Calculated properties

At the r2SCAN+rVV10 level, TlBiO2Br (P4/mmm) shows a volume of 20 Å³ per atom. According to r²SCAN, Rh₃TlPb₂ (No. 191) has a volume of 21 Å³ per atom. According to r²SCAN, CoFe₃O₆ (No. 33) has a volume of 10 Å³ per atom. According to BEEF-vdW, LaRu₂As₂ (No. 139) has a volume of 19 Å³ per atom. At the r²SCAN level, U₂B₃C₂ (No. 65) shows a volume of 12 Å³ per atom. At the r²SCAN level, RbSCN (No. 8) shows a volume of 28 Å³ per atom. At the r2SCAN+rVV10 level, TlLaHf₂S₆ (No. 31) shows a volume of 23 Å³ per atom. At the GGA-PBE level, Mn₄Co₄CuSn (No. 166) shows a volume of 13 Å³ per atom. At the r²SCAN level, Rb2Pt3S4 (Fmmm) shows a volume of 25 Å³ per atom. Measurements on Rb2Pt3S4 (Fmmm) find a volume of 25.59 Å³/atom (diffraction). According to GGA-PBE, KMnZrF₇ (No. 63) has a volume of 15 Å³ per atom. According to r2SCAN+rVV10, Bi₂C₄₀(CO₃)₃ (No. 146) has a volume of 10 Å³ per atom. According to r2SCAN+U+rVV10, perovskite KNiF₃ has a volume of 13 Å³ per atom. According to r²SCAN, ε-Cu3Sn (Pmmn) (no spin) has a volume of 14 Å³ per atom. Experimentally, Cu3Sn (Pmmn) has a volume of 14.05 Å³/atom (diffraction). At the rev-vdW-DF2 level, CaSbS2Br (C2/m) shows a volume of 27 Å³ per atom. According to r2SCAN+rVV10, PdGa2S4 (I4/m) has a volume of 20 Å³ per atom. At the r²SCAN level, CaRu3Si2 (P6/mmm) shows a volume of 16 Å³ per atom. According to r²SCAN, NaReN₂ (No. 194) has a volume of 10 Å³ per atom. According to r²SCAN, Rb₂AuAs (No. 152) has a volume of 36 Å³ per atom. According to r2SCAN+rVV10, Rb₂Tl₇Cl₉ (No. 38) has a volume of 36 Å³ per atom. According to r2SCAN+U, Sr₂MnZrO₆ (No. 225) has a volume of 12 Å³ per atom. At the GGA-PBE level, epsilon-ZrH₂ (No. 139) shows a volume of 9 Å³ per atom. Measurements on it find a volume of 9.13 Å³/atom (diffraction). According to r²SCAN, ZnS₂O₇ (No. 5) has a volume of 12 Å³ per atom. At the r²SCAN level, RbPd₄As₂ (No. 166) shows a volume of 22 Å³ per atom. According to r2SCAN+rVV10, TlCl (Cmcm) has a volume of 29 Å³ per atom. When TlCl (Pm-3m) is measured, the volume is 29.68 Å³/atom (diffraction).